First-principles data

- Ar2KRuF6 [Fm-3m]: r²SCAN net magnetization 0.00 μB/atom
- N2O2CoF4 [Cm]: HSE06 bandgap calculated with the HSE06 hybrid functional 2.94 eV
- Cr3P [I-4], no spin: PBE ΔEf -0.35 eV atom⁻¹; vs measured: Cr3P (I-4): formation enthalpy -184 kJ/mol (give or take 0.017, at 298 K, from vapour pressures by Knudsen effusion)
- Y4Ge2BrCl3 [Pmm2]: HSEsol calculated Eg 0.00 eV
- WTa5C4 [R3m]: PBE density ρ 14.88 g/cm^3, decomposition energy (negative if stable) 43 meV atom⁻¹, cohesive energy per atom 8.58 eV atom⁻¹, DOS at the Fermi level 0.28 per eV per atom
- EuFeC2 [Amm2]: r²SCAN net magnetization 1.25 μB/atom
- Sb2SeS2 [Pnma]: HSEsol net magnetization 0.00 μB/atom
- YScCo2Ge4 [Amm2], no spin: r²SCAN cell volume per atom 16.9 Å³/atom
- NaLi(BF4)2 [P-4n2]: r²SCAN0 cell volume per atom 12.4 Å³/atom
- RaB2C2 [P4/mbm]: r²SCAN net magnetization 0.00 μB/atom
- NiTi2Si2 [P4/mbm]: a learned potential, on a structure that the potential relaxed and DFT didn't equilibrium volume V0 from ML force field relaxation only (no DFT relaxation) 13.75 Å³/atom, MLIP formation energy (MLIP-relaxed structure, no DFT relaxation) -0.698 eV atom⁻¹, MLIP energy above competing phases (MLIP-relaxed structure, no DFT relaxation) 67 meV atom⁻¹
- Mn3Cd2O8 [C2/m]: r²SCAN+rVV10 maximum magnetic moment on an individual atom 2.53 μ_B, saturation magnetization 0.00 T, ferromagnetic stabilization energy relative to the lowest competing magnetic order -2 meV per magnetic atom
- NiK2F5 [Cmmm]: r²SCAN+U net magnetization 0.00 μB/atom
- Fe5TiSi2 [I41/amd]: PBE net magnetization 0.50 μB/atom
- Al2Ba [P6/mmm]: r²SCAN density ρ 3.34 g/cm^3, cohesive energy per atom 3.34 eV atom⁻¹, DOS at the Fermi level 0.605 per eV per atom
- OsMgO4 [Cmmm]: r²SCAN cell volume per atom 10.8 Å³/atom
- CaPbC2O6 [R-3]: r²SCAN+rVV10 ΔEf -1.99 eV atom⁻¹
- Li5Cr8Mo3O19 [P1]: r²SCAN+U density ρ 4.97 g/cm^3, decomposition energy (negative if stable) 63 meV atom⁻¹
- Ta5MoB4 [P4/m]: PBE cell volume per atom 12.5 Å³/atom
- CrIr3 [Pm-3m], no spin: PBE cell volume per atom 13.8 Å³/atom
- Mn3YB2 [P6/mmm], double counting: fixed, kelvin: 600: PBEsol+DMFT at 600 K with a fixed double counting DMFT magnetic-ion character of the band-edge states (lesser of the two edge values, 0 if there is no gap or a broad band defines it) 0.0 %
- InCo4Y [F-43m]: r²SCAN maximum magnetic moment on an individual atom 1.86 μ_B, saturation magnetization 0.85 T, magnitude of the spin polarization at the Fermi level 54 %, ferromagnetic stabilization energy relative to the lowest competing magnetic order 33 meV per magnetic atom
- Li2BeO2 [Fdd2]: HSE06 calculated smallest direct band-gap energy Eg,dir 8.31 eV
- BiLuNa2S4 [I-4m2]: r²SCAN+rVV10 calculated Eg 1.33 eV
- RhCa2H5 [P4/nmm]: r²SCAN density ρ 3.35 g/cm^3, decomposition energy (negative if stable) -12 meV atom⁻¹, cohesive energy per atom 3.34 eV atom⁻¹; vs measured: RhCa2H5 (fluorite-type metal lattice, Fm-3m): density 3.4 g/cm³
- Ce2Rh2In [P4/mbm]: r²SCAN K0 97 GPa
- NbHfI5 [P-1]: r²SCAN+D4 density ρ 6.28 g/cm^3, decomposition energy (negative if stable) 40 meV atom⁻¹
- Y2CaBaO5 [Cmcm]: PBE net magnetization 0.00 μB/atom
- Se8S2Cl4 [P1]: r²SCAN+rVV10 net magnetization 0.00 μB/atom
- Rb3MnO3 [C2/m]: r²SCAN ΔEf -1.62 eV atom⁻¹
- Ni2O3 [R-3]: r²SCAN+U maximum magnetic moment on an individual atom 1.55 μ_B, saturation magnetization 0.51 T, ferromagnetic stabilization energy relative to the lowest competing magnetic order 4 meV per magnetic atom
- Ir2Co3Fe11 [P4/mmm]: r²SCAN saturation magnetization 2.29 T, magnitude of the spin polarization at the Fermi level 37 %, ferromagnetic stabilization energy relative to the lowest competing magnetic order 108 meV per magnetic atom